* MgZnO2 [Pmn21], (100) surface, 9.9 Å film: PBE+D3 (remark: doubtful: it includes the strain energy of another functional's geometry) γ$_{surf}$ 1.43 J/m^2
* dilithium selenide [Immm], neutral copper in an interstitial position (Cu$_{i}$), 24-atom supercell at +0.5% equibiaxial strain parallel to (110), Li-rich growth conditions: SevenNet-l3i5 (machine-learned potential) formation energy E$_f$ 1.81 eV
* rhombohedral yttrium oxide fluoride: LAK calculated band gap 5.65 eV; vs expt.: band gap 7.2 eV (powder)
* ordered Al$_{0.25}$Ga$_{0.75}$Sb [P$\bar{4}$3m]: PBE+D3 polycrystalline shear wave velocity 2.464 km s⁻¹, Debye temperature from elastic wave velocities 262.8 K
* orthorhombic magnesium silicon nitride(010) slab, film 16.2 angstroms in thickness: GGA-PBEsol conduction band minimum below the vacuum level 2.48 eV
* wurtzite ZnS [P63mc], (11-20) surface, 5.8 Å film: HSE06@PBE calculated smallest direct gap 3.842 eV; vs expt.: bulk ZnS (2H, P63mc): band gap 3.91 eV (2 K, gap at Gamma)
* NiPd, film, in (100) orientation,, parent-cubic {111} orientation, with a thickness of about 13 Å: LDA (VWN) D(E) averaged from about 0.2 eV below to about 0.2 eV above E$_F$ 1.687 states/eV per atom, spin polarization ratio near the Fermi energy -75.37 %, maximum atom-resolved spin moment 0.844 μ_B
* ordered In$_{0.2}$Ga$_{0.8}$Sb(11$\bar{2}$0) slab [R3m], film 6.6 angstroms in thickness: GGA-PBE conduction band minimum below the vacuum level 4.53 eV
* MoB2 [P63/mmc], neutral Mo vacancy, 48-atom cell: DFT-LDA D(E) averaged from about 0.4 eV below to about 0.4 eV above E$_F$ 0.283 states/eV per atom
* Cu$_2$HfSc(110) slab [P4/mmm], film 9.0 angstroms in thickness: GGA-PBEsol calculated band gap 0.00 eV
* rock-salt lead(II) selenide(001) slab, film 9.3 angstroms in thickness: WC ionization potential 4.43 eV
* ordered WSe$_{1.5}$Te$_{0.5}$ [C2/m]: HSE06@PBE calculated smallest direct gap 1.531 eV
* Cu2S [P43212], (001) surface, 10.4 Å film: r2SCAN meta-GGA ionization potential 4.61 eV
* ilmenite-type zinc tin trioxide: GGA-PBEsol calculated smallest direct gap 1.551 eV; vs expt.: optical gap 3.7 eV (at an unstated temperature, by optical absorption)
* vacancy-ordered double perovskite Rb2WCl6 [Fm-3m], (111) surface, 11.4 Å film: r²SCAN+rVV10 workfunction 4.08 eV
* Al$_2$Ga$_2$InN$_5$ [Cm]: PBE+D3(BJ) calculated widest band gap in the vicinity of the Fermi level 1.677 eV, calculated energy gap between occupied and unoccupied states 1.677 eV
* In$_3$TlCs$_4$I$_8$ [P$\bar{3}$m1]: GGA-PBE harmonic average of the effective mass of holes over crystal directions 1.553 m_0, alloy formation enthalpy from the P$\bar{3}$m1 parent compounds CsTlI$_2$ and CsInI$_2$ 0.055 meV/atom, VRH shear modulus G 4.32 GPa, Young's modulus E in the Hill approximation 11.59 GPa, C$_{11}$ 15.22 GPa, C$_{12}$ 10.47 GPa
* PdPtSi$_2$ [Pmn2$_1$], cobalt dopant on a palladium site (Co$_{Pd}$), 25% Co doping: GGA-PBEsol D(E) averaged from about 0.4 eV below to about 0.4 eV above E$_F$ 0.257 states/eV per atom
* iridium dioxide, film, in (100) orientation,, ~11 Å thick, outermost O replaced by Se: GGA-PBEsol mean distance to the closest neighbouring atom 2.010 Å, separation of the outermost nuclei along the surface normal 12.06 Å, distance from a substituent to the closest unsubstituted atom of the slab 2.301 Å
* B1 hafnium monocarbide(110) slab, film 11.5 angstroms in thickness: PW91 workfunction 3.71 eV; vs expt.: HfC (Fm-3m): work function 3.47 eV (298 K)
* CdHgSSe [R3m], (11-20) surface, 6.4 Å film: GGA-PBEsol γ$_{surf}$ 0.33 J/m^2
* Sc3InAlN5 [I4mm], (110) surface, 8.9 Å film: GGA-PBEsol mean distance to the closest neighbouring atom 2.112 Å, film thickness (nucleus to nucleus) 6.946 Å, shortest nearest-neighbor distance 1.975 Å
* tetragonal tungsten silicide [I4/mmm], molybdenum dopant on a tungsten site (Mo$_{W}$), (001)-oriented, in-plane biaxial strain of -1.2%, 1 of 9 sites doped: rev-vdW-DF2 (remark: doubtful: it includes the strain energy of another functional's geometry) substitution energy E$_{sub}$ -0.58 eV
* marcasite-type OsP2 [Pnnm], (010) surface, 8.8 Å film: DFT-LDA (remark: doubtful: it includes the strain energy of another functional's geometry) γ$_{surf}$ 2.30 J/m^2
* Al$_4$CuIr(100) slab [I422], film 9.0 angstroms in thickness: GGA-PBEsol D(E) averaged from about 0.2 eV below to about 0.2 eV above E$_F$ 0.409 states/eV per atom
* ordered Ge$_{0.5}$Si$_{0.5}$O$_2$(001) slab [P2/c], film 9.3 angstroms in thickness: PET-OMAD-S (machine-learned potential) γ$_{surf}$ 1.55 J/m^2
* ordered Sn$_{0.5}$Ge$_{0.5}$O$_2$(100) slab [Pmn2$_1$], film 4.6 angstroms in thickness: GGA-PBE γ$_{surf}$ 1.56 J/m^2
* LiFeP [P4/nmm]: GGA-PBEsol D(E) averaged from about 0.2 eV below to about 0.2 eV above E$_F$ 0.507 states/eV per atom
* CGe$_4$Si$_7$ [Cm], neutral silicon-site vacancy (V$_{Si}$) (site 3 of 7), 36-atom supercell: DFT-LDA D(E) averaged from about 0.4 eV below to about 0.4 eV above E$_F$ 0.161 states/eV per atom
* ordered NbSe$_{1.25}$S$_{0.75}$, nanosheet: rSCAN (remark: doubtful: it includes the strain energy of another functional's geometry) mixing energy relative to isostructural NbS$_2$ and NbSe$_2$ sheets -9.587 meV/atom
* Ti$_2$ZrN$_3$(110) slab [I4/mmm], film 6.5 angstroms in thickness: GGA-PBEsol workfunction 2.66 eV
* magnesium orthogermanate [P$\bar{3}$m1], neutral magnesium-site vacancy (V$_{Mg}$) (site 2 of 2), 28-atom supercell: GGA-PBE calculated widest band gap in the vicinity of the Fermi level 2.986 eV, calculated energy gap between occupied and unoccupied states 0.000 eV; vs expt.: Mg2GeO4 (spinel, Fd-3m): optical gap 5.1 eV (film, spectroscopic ellipsometry)